Experimentally, unstrained SnSe2 (P-3m1) has a smallest direct gap of 1.62 eV (optical measurement).
Q: What does revPBE+D3(BJ) give for CdI2-type tin(IV) selenide ((0001) biaxial strain, ε_∥ = +2.4%, ε_⊥ = 0)?
A: The calculated smallest direct gap is 0.423 eV.

Task: estimate the GW (G₀W₀@PBE) result for Mo₂S₂SeTe [No. 156] (-2% (0001) biaxial strain).
Answer: calculated smallest direct gap 1.561 eV

Q: What does PBEsol give for TiSiO4 [Cmmm] (+3% uniaxial strain along [001])?
A: The calculated smallest direct gap is 1.036 eV.

Task: estimate the LAK result for InGaPSb [Pm].
Answer: calculated smallest direct gap 0.437 eV

Experimentally, unstrained BaTiO3 (Pm-3m) has a band gap of 3.41 eV (thermal gap from high-temperature equilibrium conductivity (above 600 C), conductivity minimum vs PO2).
Q: What does GLLB-SC give for cubic BTO [No. 221] (under uniaxial strain of +0.5% in the [110] direction)?
A: The calculated smallest direct gap is 3.743 eV.

Q: What does PBE0@PBE give for Ga3AlPAs3 [Cm] (+2.4% biaxial strain in the (010) plane, other dimensions held)?
A: The calculated smallest direct gap is 1.974 eV.

Q: What does LDA give for a sheet of WMoS4 (+4% biaxial strain in its plane)?
A: The calculated smallest direct gap is 1.455 eV.

Q: What does PBEsol give for a 2D sheet of ordered W₀.₅Mo₀.₅Se₂ (same cell size and shape as WMoS₄)?
A: The calculated smallest direct gap is 1.411 eV.

Task: estimate the GW (G₀W₀@PBE) result for ordered AlP₀.₂₅As₀.₇₅ [No. 215].
Answer: calculated smallest direct gap 1.891 eV

Experiment gives Ga0.75Al0.25N (alloy, P63mc) a band gap of 3.95 eV (film, 106 nm, 300 K, spectroscopic ellipsometry).
Task: estimate the LDA result for ordered Ga₀.₇₅Al₀.₂₅N [No. 6].
Answer: calculated smallest direct gap 2.404 eV

Task: estimate the PBE0 result for ScB₅N₆ [No. 189] (same cell size and shape as AlB₅N₆).
Answer: calculated smallest direct gap 4.150 eV

Q: What does HSE06@PBE give for Li₄AsH [No. 88]?
A: The calculated smallest direct gap is 2.053 eV.

Task: estimate the HSE06@PBE result for K₂TaNbO₆ [No. 99] ((001) biaxial strain, ε_∥ = +2%, ε_⊥ = 0).
Answer: calculated smallest direct gap 4.113 eV

Q: What does PBE+D4 give for ordered Cd₀.₂Zn₀.₈Te [No. 119] (P = 2 GPa)?
A: The calculated smallest direct gap is 1.305 eV.

Q: What does HSE06 give for TiSi₂O₆ [No. 21] (+2.4% (100) biaxial strain)?
A: The calculated smallest direct gap is 5.870 eV.

Q: What does HSE06@PBE give for InCl3 [R-3c]?
A: The calculated smallest direct gap is 3.289 eV.

Task: estimate the HSE03 result for K₂TaVO₆ [No. 123] (same cell size and shape as K₂TaNbO₆).
Answer: calculated smallest direct gap 1.241 eV

Experiment gives CdS (P63mc) a band gap of 2.4 eV (295 K).
Task: estimate the GW (G₀W₀@PBE) result for wurtzite cadmium sulphide [No. 186].
Answer: calculated smallest direct gap 1.889 eV

Q: What does PBE give for zirconium orthosilicate [No. 18]?
A: The calculated smallest direct gap is 3.192 eV.

In the lab, unstrained CdSe (zincblende, F-43m) shows a band gap of 1.7 eV (300 K).
Q: What does GW (G₀W₀@PBEsol) give for cadmium selenide [No. 216] (same cell size and shape as CdS)?
A: The calculated smallest direct gap is 1.543 eV.

Q: What does r²SCAN give for a 2D sheet of ordered SnS₀.₅Se₁.₅?
A: The calculated smallest direct gap is 1.175 eV.

Q: What does HSE06@PBE give for rubidium trisulfide [No. 36] (+1% (100) biaxial strain)?
A: The calculated smallest direct gap is 2.400 eV.

Task: estimate the HSE06 result for K₂HgTiTe₄ [No. 121] (-1.5% (001) biaxial strain).
Answer: calculated smallest direct gap 2.112 eV

Q: What does B3LYP give for YInN₂ [No. 65]?
A: The calculated smallest direct gap is 2.442 eV.

Task: estimate the GFN1-xTB (tight binding) result for GeSi2N4 [Pm] (+1.5% biaxial strain in the (100) plane).
Answer: calculated smallest direct gap 3.993 eV

Q: What does LDA give for Al₂TaNbO₈ [No. 8] (-3% (001) biaxial strain)?
A: The calculated smallest direct gap is 3.465 eV.

Task: estimate the HSE06 result for HgCdSeTe [Pmm2].
Answer: calculated smallest direct gap 0.542 eV

Experimentally, unstrained KSrCO3F (P-6m2) has an optical gap of 6.36 eV (single crystal, UV transmission cut-off wavelength).
Q: What does HSE06@PBE give for KSrCO₃F [No. 187] (+2% (0001) biaxial strain)?
A: The calculated smallest direct gap is 5.752 eV.

Task: estimate the LDA result for SrAg4PbO4 [C2] (+3% biaxial strain in the (010) plane, other dimensions held).
Answer: calculated smallest direct gap 1.951 eV

As measured, SiO2 (P42/mnm) at ambient pressure has an optical gap of 8.75 eV (single crystal, 290 K, optical absorption threshold).
Task: estimate the RPBE result for SiO2 [C2] (at 5 GPa).
Answer: calculated smallest direct gap 6.036 eV

Task: estimate the HSE06@PBE result for In₂Al₈P₅Sb₅ [No. 8] (under uniaxial strain of +3% in the [010] direction).
Answer: calculated smallest direct gap 1.232 eV

Experimentally, ZrO2 (monoclinic, P21/c) at ambient pressure has a smallest direct gap of 5.3 eV (electron energy loss spectroscopy).
Q: What does GW (G₀W₀@PBE) give for fluorite zirconium dioxide (P = 3 GPa)?
A: The calculated smallest direct gap is 5.142 eV.